{"compound": "wolframite-type nickel(II) molybdate", "experimental value": "band gap = 1.7 eV (polycrystal, 295 K, optical reflectance edge); NiMoO4 (C2/m): ordered moment = 1.62 μB (for Ni, 1.5 K, neutron powder diffraction)", "method": "HSE", "remark": "not the ground state", "calculated largest gap near EF [eV]": 2.813, "calculated HOMO-LUMO energy gap ΔEHL [eV]": 2.813, "highest spin magnetic moment among all atomic sites [Bohr magnetons]": 1.732}
{"compound": "(1 1 0)-oriented cubic AlMgNiRu surface", "space_group": "F-43m, cubic", "system": "d_slab = 4.2 Å", "method": "GGA-PBEsol", "average DOS within approximately ±0.2 eV of the Fermi level [states/eV per atom]": 1.349}
{"compound": "FePt2Zn", "space_group": "P4/mmm", "system": "(110) surface, 3.9 Å film", "method": "r²SCAN", "surface energy γ [J/m2]": 2.00}
{"compound": "SrPd2In", "space_group": "R-3m", "system": "(11-20) surface, 11.5 Å film", "method": "r2SCAN+SOC", "calculated energy gap [eV]": 0.00}
{"compound": "(11-20)-oriented rhombohedral PtRu surface", "space_group": "R-3m, rhombohedral", "system": "d_slab = 4.1 Å", "method": "LDA", "average DOS within approximately ±0.2 eV of the Fermi level [states/eV per atom]": 1.850}
{"compound": "(0 1 0)-oriented monoclinic Cu2HfS4Tl2 surface", "space_group": "C2/m, monoclinic", "system": "d_slab = 5.6 Å", "method": "LDA", "electron affinity [eV]": 3.70}
{"compound": "(1 0 0)-oriented tetragonal Al5Pd2Zr surface", "space_group": "I4/mmm, tetragonal", "system": "d_slab = 8.2 Å", "method": "GGA-PBEsol", "average DOS within approximately ±0.2 eV of the Fermi level [states/eV per atom]": 0.445}
{"compound": "(1 1 0)-oriented monoclinic IrPdSi2 surface", "space_group": "P21/m, monoclinic", "system": "d_slab = 8.8 Å", "method": "HISS", "average DOS within approximately ±0.2 eV of the Fermi level [states/eV per atom]": 0.286}
{"compound": "tetragonal CdMgS4Zn2", "space_group": "I-42m, tetragonal", "system": "Hg replacing Zn, 1-in-8 replacement", "method": "r²SCAN", "lattice parameter a [angstrom]": 5.593, "unit-cell edge length c [angstrom]": 11.29, "average nearest-neighbor distance at the 4-coordinate dopant site [angstrom]": 2.544, "relative change in volume per atom [%]": 1.766}
{"compound": "hexagonal Ca5Se6Sr", "space_group": "P-62m, hexagonal", "method": "HSE", "theoretical density [g/cm3]": 3.855, "average nearest-neighbour interatomic distance [angstrom]": 2.983, "lattice parameter a [angstrom]": 7.161, "unit-cell edge length c [angstrom]": 7.390, "average distance d_avg from Ca to the 6 nearest atoms [angstrom]": 3.007, "average distance d_avg from Sr to the 6 nearest atoms [angstrom]": 3.075}
{"compound": "(1 0 0)-oriented orthorhombic ordered AlP0.5As0.5 surface", "space_group": "Pca21, orthorhombic", "system": "d_slab = 3.4 Å", "method": "LDA", "remark": "doubtful: it includes the strain energy of another functional's geometry", "surface energy γ [J/m2]": 0.61}
{"compound": "hexagonal InNi2Y", "space_group": "P63/mmc, hexagonal", "system": "neutral antisite Ni on the In sublattice, 32-atom supercell", "method": "N12", "average DOS within approximately ±0.4 eV of the Fermi level [states/eV per atom]": 0.692}
{"compound": "(1 1 1)-oriented AuCu3-type Sn3Y surface", "space_group": "Pm-3m, cubic", "system": "d_slab = 8.0 Å", "method": "LDA", "remark": "doubtful", "average DOS within approximately ±0.2 eV of the Fermi level [states/eV per atom]": 0.360}
{"compound": "6R-calcium disilicide", "space_group": "R-3m, rhombohedral", "system": "Sc replacing Ca, 1-in-8 replacement", "method": "r²SCAN", "lattice parameter a [angstrom]": 3.863, "unit-cell edge length c [angstrom]": 29.66, "average nearest-neighbor distance at the 7-coordinate dopant site [angstrom]": 2.947, "relative change in volume per atom [%]": -2.565}
{"compound": "monoclinic La2O9SiTi2", "space_group": "C2/m, monoclinic", "system": "Hf replacing La (19-fold site), 1-in-4 replacement", "method": "GGA-PBEsol", "lattice parameter a [angstrom]": 16.90, "b [angstrom]": 5.690, "unit-cell edge length c [angstrom]": 7.703, "average distance from the dopant atom to the nearest neighboring atom [angstrom]": 2.003, "relative change in volume per atom [%]": -1.927}
{"compound": "hexagonal AlPtZn2", "space_group": "P63/mmc, hexagonal", "system": "neutral antisite Al on the Zn sublattice, pure-element reservoirs, 32-atom supercell", "method": "PET-MAD-S 1.6 (machine-learned potential)", "formation enthalpy [eV]": -0.52}
{"compound": "monoclinic Ga4InN6Y", "space_group": "Cm, monoclinic", "method": "GGA-PBEsol", "⟨ε∞⟩": 6.502, "direction-averaged n(0)": 2.550}
{"compound": "RbAlSbH", "space_group": "R3m", "system": "(11-20) surface, 8.7 Å film", "method": "GGA-PBEsol", "electron affinity [eV]": 2.59}
{"compound": "Mg5Sc6Al", "space_group": "Cmmm", "system": "neutral H interstitial, 36-atom cell, from the pure elements", "method": "LDA", "remark": "doubtful: it includes the strain energy of another functional's geometry", "formation enthalpy [eV]": -0.72}
{"compound": "(0 0 1)-oriented tetragonal cadmium(II) selenide surface", "space_group": "P42/mnm, tetragonal", "system": "d_slab = 6.5 Å", "method": "N12", "remark": "doubtful: it includes the strain energy of another functional's geometry", "surface energy γ [J/m2]": 0.26}
{"compound": "(0001)-oriented hexagonal ErH3O3 surface", "space_group": "P63/m, hexagonal", "system": "d_slab = 3.5 Å", "method": "GGA-PBEsol", "remark": "not the ground state", "highest spin magnetic moment among all atomic sites [Bohr magnetons]": 2.864}
{"compound": "monoclinic Mo2SSe7Ta2", "space_group": "Pm, monoclinic", "system": "Bi replacing Se (site 4 of 7), 1-in-14 replacement", "method": "mBEEF", "remark": "doubtful: it includes the strain energy of another functional's geometry", "substitutional energy [eV]": 1.98}
{"compound": "RhAu8", "space_group": "I4/mmm", "system": "(001) surface, 6.1 Å film", "method": "GGA-PBEsol", "work function [eV]": 5.42}
{"compound": "CaHgI2", "space_group": "R-3m", "method": "PET-OMat-S (machine-learned potential)", "C44 [GPa]": 0.62, "VRH Poisson's ratio": 0.260, "longitudinal sound speed in the polycrystalline material [km/s]": 1.339, "transverse wave speed cT in a polycrystalline solid [km/s]": 0.763, "θD from elastic constants [K]": 69.17}
{"compound": "rhombohedral LaLuO2", "space_group": "R-3m, rhombohedral", "system": "neutral missing La atom, 28-atom supercell", "method": "r²SCAN", "mean outward displacement of first-shell atoms from the defect site [angstrom]": 0.044, "maximum change in position of a host atom [angstrom]": 0.060}
{"compound": "hexagonal InPdU", "space_group": "P-62m, hexagonal", "system": "Ni replacing Pd (next to 6 In and 3 U), x_Ni = 16.7%", "method": "GGA-PBEsol", "average DOS within approximately ±0.4 eV of the Fermi level [states/eV per atom]": 2.236, "spin polarization near EF [%]": 73.25, "total magnetic moment per cell [Bohr magnetons]": 13.82, "highest spin magnetic moment among all atomic sites [Bohr magnetons]": 2.029}
{"compound": "RuO2", "space_group": "P42/mnm", "method": "PBEsol+DMFT", "largest long-lived d-shell local moment in the paramagnetic state [Bohr magnetons]": 0.660, "max. instantaneous d moment [Bohr magnetons]": 1.663, "m*/m_band": 1.666}
{"compound": "trigonal F6KLiRh", "space_group": "P312, trigonal", "system": "neutral missing F atom, 27-atom supercell", "method": "r²SCAN", "mean outward displacement of first-shell atoms from the defect site [angstrom]": 0.180, "maximum change in position of a host atom [angstrom]": 0.409}
{"compound": "monoclinic NbO5Ta", "space_group": "Cm, monoclinic", "method": "AM05", "θD from elastic constants [K]": 314.1}
{"compound": "Ni5Pt4", "space_group": "I4/mmm", "method": "EAM (force field)", "mean atomic volume [Å^3/atom]": 12.3}
{"compound": "(1 1 0)-oriented cubic Ir2ZnZr surface", "space_group": "Fm-3m, cubic", "system": "d_slab = 8.9 Å", "method": "r²SCAN", "average nearest-neighbour interatomic distance [angstrom]": 2.664, "vertical distance between the film's topmost and bottommost nuclei [angstrom]": 7.213, "shortest interatomic distance d_min [angstrom]": 2.627}
{"compound": "NaSrBO3", "space_group": "P21/c", "system": "neutral Sr vacancy, 48-atom cell", "method": "r²SCAN", "mean outward displacement of first-shell atoms from the defect site [angstrom]": 0.170, "maximum change in position of a host atom [angstrom]": 0.337}